Calculated properties

Measurements on unstrained SiO2 (Fd-3m) find a volume of 15.04 Å³/atom (diffraction). We ran PET-OMAD-S+D3(BJ) (machine-learned potential) on β-cristobalite SiO2 [No. 227] (+0.5% biaxial strain in the (111) plane) and found that its volume is 17.1 Å³ per atom.
When SnIn2La [No. 123] (+1% biaxial strain in the (110) plane) is calculated with GGA-PBE, the volume is 28.0 Å³ per atom.